| compound | symmetry | system | method | remark | result | measured |
|---|---|---|---|---|---|---|
| Sn$_{2}$Pb$_{2}$SbP$_{2}$ | R$\bar{3}$m | - | r2SCAN+rVV10 | - | formation enthalpy 0.02 eV atom⁻¹ | - |
| geikielite (magnesium titanate) | R$\bar{3}$ | - | HSE06 hybrid DFT | - | theoretical min. direct gap 5.34 eV | band gap = 3.7 eV (geikielite) |
| GeSb12O20 | I23 | - | r2SCAN meta-GGA | - | formation enthalpy -1.38 eV atom⁻¹ | - |
| Bi$_{2}$Pt$_{3}$Se$_{2}$ | C2/m | - | r2SCAN meta-GGA | - | magnetization M 0.00 μ_B/atom | - |
| CoNiSb6 | C2/m | (010) surface, no spin | r2SCAN+rVV10 | - | surface energy σ 0.84 J m-2 | - |
| bismuth | Fm$\bar{3}$m | spin polarization neglected | r2SCAN meta-GGA | - | volumetric mass density 11.08 g/cm³; cohesive energy (E$_{coh}$) 1.97 eV atom⁻¹; Fermi-level density of states 0.698 per eV per atom | Bi (R-3m): cohesive energy = 207 kJ/mol, or 2.15 eV per atom (atomisation energy); Bi (native bismuth, R-3m): density = 9.8 g/cm³ |
| CuGa5O8 | F-43m | (311) surface | r2SCAN meta-GGA | - | surface energy σ 0.99 J m-2 | - |
| In2MoO6 | P321 | (10-10) surface | HSE06, as a correction to r2SCAN+rVV10 | a learned potential puts a cut that couldn't be used 0.15 J/m² lower | ionization energy (HSE06) 9.08 eV; electron affinity χ of the lowest-energy surface calculated with HSE06 5.69 eV | - |
| Ag16Cu8IrO4(PO4)7 | P1 | - | r2SCAN meta-GGA | - | theoretical band gap 0.47 eV | - |
| Pt$_{2}$Sc$_{5}$Sb | I4/mcm | - | GGA-PBEsol | - | shear modulus μ 25 GPa; tensile modulus 69 GPa | - |
| Al$_{2}$CuZr (111) | P4/mmm | - | r2SCAN meta-GGA | - | surface energy σ 1.86 J m-2 | - |
| CuTi$_{8}$O$_{40}$S$_{7}$ | P1 | - | r2SCAN meta-GGA | - | formation enthalpy -2.09 eV atom⁻¹ | - |
| GdMoO4F | P21/c | - | an estimate of Ce³⁺'s light (PBEsol ΔSCF and a learned potential's force constants, scaled to measurement) | - | estimated photon energy of 5d → 4f emission from trivalent cerium 2.53 eV | - |
| Pb$_{2}$Au$_{3}$ (011) | Fdd2 | - | r2SCAN+rVV10 | - | surface energy σ 0.83 J m-2 | - |
| Sr2AlGe3 | Pnma | - | r2SCAN meta-GGA | - | average vacancy-set energy 1.15 eV | - |
| rock-salt MgSe | Fm-3m | - | B3LYP | - | mean atomic volume 21.1 Å3/atom | - |
| BeGeN2 | Pna21 | - | HSE06 hybrid DFT | - | electron Fermi-surface complexity factor calculated with the HSE06 hybrid functional 1; minimum eigenvalue of the electron effective mass tensor at the HSE06 level 0.33 mₑ; m$_{e}$* (HSE06, heaviest direction) 0.42 mₑ; smallest HSE06 direct gap between the first and second conduction bands near the band edge 1.28 eV; assured Fermi surface complexity factor for electrons from HSE06 1; assured electron DOS mass m$_{de}$ calculated with the HSE06 hybrid functional 0.37 mₑ | - |
| Zn$_{2}$PtHf (010) | Cmcm | - | r2SCAN meta-GGA | - | work function φ 4.07 eV | - |
| Zr3Rh4Si4 | Immm | (121) surface | r2SCAN meta-GGA | - | H$_{2}$O adsorption energy (r2SCAN) -1.03 eV; NH$_{3}$ adsorption energy (r2SCAN) -1.24 eV; E$_{ads}$(H$_{2}$O) − E$_{ads}$(NH$_{3}$) (r2SCAN) 0.211 eV | - |
| YCsS$_{2}$ | R$\bar{3}$m | P-for-S substitution ($\mathrm{P_{S}}$) | r2SCAN+rVV10, against HSE06's band edges | - | defect donor level below the conduction band edge 2.17 eV; acceptor ionization energy 1.39 eV; min(E$_{T}$ − E$_{V}$, E$_{C}$ − E$_{T}$) for the deepest defect level 1.39 eV | - |
| KCd2Zn2P3 | R-3m | - | r2SCAN meta-GGA | - | theoretical band gap 0.00 eV | - |
| Sn$_{3}$Tl$_{3}$Gd$_{2}$ (112) | Pmmm | - | r2SCAN meta-GGA | - | r2SCAN E$_{ads}$(H$_{2}$, molecular) -0.20 eV | - |
| IrRhCa$_{2}$O$_{6}$ | P2$_{1}$/c | - | r2SCAN meta-GGA | - | largest atomic magnetic moment 0.68 Bohr magnetons; saturation magnetization 0.21 T; Fermi-level spin polarization magnitude 100 %; magnetic energy difference ΔE = E$_{other}$ − E$_{FM}$ (lowest-energy other order) 18 meV per magnetic atom | - |
| sulvanite-type copper tantalum selenide | - | neutral vacancy on the Ta sublattice ($\mathrm{V_{Ta}}$) | r2SCAN meta-GGA | - | M$_{tot}$(with vacancy) − M$_{tot}$(pristine) 1 Bohr magnetons | - |